Computed values

With DFT (PBE), we obtain for Ga5InP4As2 [Cm] an electron effective mass m* of 0.09 m_e. With DFT (r2SCAN), we obtain for YScInN3 [I4mm] (+2% biaxial strain in the (100) plane) a lowest optical phonon frequency at Γ (imaginary shown as negative) of 100.7 cm-1. Calculations on the aluminum gallium phosphide AlGa5P6 [Cm] ((100) biaxial strain, ε = -1%) with HSE06@PBE yield a theoretical band gap of 2.26 eV. Calculations on the scandium indium nitride Sc2InN3 [P-3m1] ((0001) biaxial strain, ε = +2.4%) with GW (G₀W₀@PBE) yield a theoretical smallest direct gap of 3.139 eV. Calculations on the titanium tungsten carbide TiWC [P3m1] (at 5 GPa) with DFT (PBEsol) (remark: without LO-TO splitting) yield a highest optical phonon frequency at Γ of 704 cm-1. Measurements on Si3N4 (P31c) find a formation enthalpy of -828.9 kJ/mol, or -1.227 eV/atom (α). With PBE+D4, we obtain for α-Si3N4 [P31c] (remark: doubtful: it includes the strain energy of another functional's geometry) an enthalpy of formation of -1.21 eV per atom. Calculations on intermetallic Ag5In [Pmm2] with PET-OMat-S (machine-learned potential) (remark: without LO-TO splitting) yield a highest optical phonon frequency at Γ of 156 cm-1. With DFT (PBEsol), we obtain for ordered NbAs0.5P0.5 [Pc] ((001) biaxial strain, ε = +1.5%) a volume of 16.6 Å³/atom. In experiments on Li2O (Fm-3m), the band gap is 8.0 eV (single crystal). With GW (G₀W₀@PBE), we obtain for Li2O [Fm-3m] a theoretical band gap of 7.36 eV. With rev-vdW-DF2, we obtain for SnGe3S4 [Pm] a ρ of 4.415 g/cm³, a mean nearest-neighbour distance of 2.481 Å, a length of lattice vector a of 4.307 Å, a length of lattice vector b of 3.766 Å, a unit-cell parameter c of 10.78 Å and a cell angle beta (conventional cell) of 90.18 °. With AM05, we obtain for the bismuth iron aluminum oxide Bi2FeAlO6 [C2/m] a theoretical band gap of 0.00 eV. With DFT (PBE), we obtain for MnSiO4 [Cmmm] ((001) biaxial strain, ε = -0.5%) a length of lattice vector a of 6.132 Å, a length of lattice vector b of 6.154 Å, a unit-cell parameter c of 2.764 Å, a ρ of 4.681 g/cm³, a mean nearest-neighbour distance of 1.812 Å and a minimum first-shell distance around Mn of 1.871 Å. With DFT (PBEsol), we obtain for NbTiN2 [P4/mmm] a B0 of 318 GPa. With MACE-MPA-0 (machine-learned potential), we obtain for the lithium iron oxide Li2FeO2 [Immm] (remark: doubtful: it relaxed to a cell whose proportions differ from the given one's by over 8%) a volume of 10.9 Å³/atom. With DFT (LDA), we obtain for AgNO3 [R3m] a theoretical band gap of 1.18 eV. In the lab, unstrained NbNi3 (Pmmn) shows a volume of 12.32 Å³/atom (diffraction). With DFT (PBEsol), we obtain for delta-NbNi3 ((001) biaxial strain, ε = +0.75%) a volume of 12.0 Å³/atom. With DFT (r2SCAN), we obtain for the iridium cobalt silicide IrCo3Si4 [R3] (ε_[0001] = +2%, uniaxial) a lowest optical phonon frequency at Γ (imaginary shown as negative) of 138.5 cm-1. With DFT (PBE), we obtain for the nickel copper nitride Ni2Cu2N [P4/mmm] a theoretical band gap of 0.00 eV. Calculations on Cr7MoN8 [Cm] (+1.5% biaxial strain in the (001) plane, other dimensions held) with DFT (PBE) (remark: doubtful) yield a near-Fermi-level density of states (DOS, window half-width ≈ 0.4 eV) of 0.629 states/eV per atom, an elastic strain energy of 7.050 meV atom⁻¹ and a half-trace of the in-plane stress tensor (compression negative) of 8.802 GPa. With r2SCAN+D3(BJ)-ATM, we obtain for the aluminum gallium phosphide Al5GaP6 [P31m] ((0001) biaxial strain, ε = -1.6%) a theoretical smallest direct gap of 2.267 eV. Calculations on intermetallic AlMoCo6 [P-6m2] with DFT (PBEsol) yield a near-Fermi-level density of states (DOS, window half-width ≈ 0.2 eV) of 1.262 states/eV per atom, a spin polarisation of the electronic states near the Fermi level of -47.99 % and a max. atomic spin moment ms of 0.929 Bohr magnetons. With revPBE, we obtain for the zirconium nitride ZrN [P63/mmc] (starting from the wurtzite structure) a near-Fermi-level density of states (DOS, window half-width ≈ 0.4 eV) of 0.430 states/eV per atom and a ΔE relative to the NiAs-type structure of -195.9 meV atom⁻¹. Calculations on the magnesium calcium mercury oxide Mg2CaHgO4 [R3m] with DFT (PBE) yield a volume of 12.1 Å³/atom. In experiments on TiC (Fm-3m), the Poisson's ratio is 0.19 (bulk value), the longitudinal speed of sound is 10.03 km/s (298 K), the transverse speed of sound is 6.1 km/s (ceramic, 96% dense, pulse-echo ultrasonic) and the Debye temperature is 935 K (single crystal, 295 K, from elastic constants, ultrasonic coherent pulse/cw velocities along [110]). With DFT (PBE), we obtain for rock-salt TiC a ν_VRH of 0.214, a longitudinal wave speed cL in a polycrystal of 10.05 km s⁻¹, a transverse wave speed cT in a polycrystalline solid of 6.063 km s⁻¹, a Debye temperature from elastic constants of 920.6 K and an average band velocity magnitude at EF of 5.697 10⁵ m/s.